First-principles data

- NbIr3 (space group Pm-3m, No. 221), 2 GPa: PET-OMAD-S (machine-learned potential) volume 14.5 Å³ per atom [experimental value: NbIr3 (Pm-3m) at ambient pressure: volume 14.72 Å³/atom (diffraction)]
- ScGa4AlP6 (space group P3m1, No. 156): OFR2 volume 20.9 Å³ per atom
- ordered Cs0.4Na0.6H (space group C2/m, No. 12): HSE06 volume 20.8 Å³ per atom
- VRu2 (space group Immm, No. 71), +1.6% isotropic strain within the (100) plane: PBEsol volume 13.6 Å³ per atom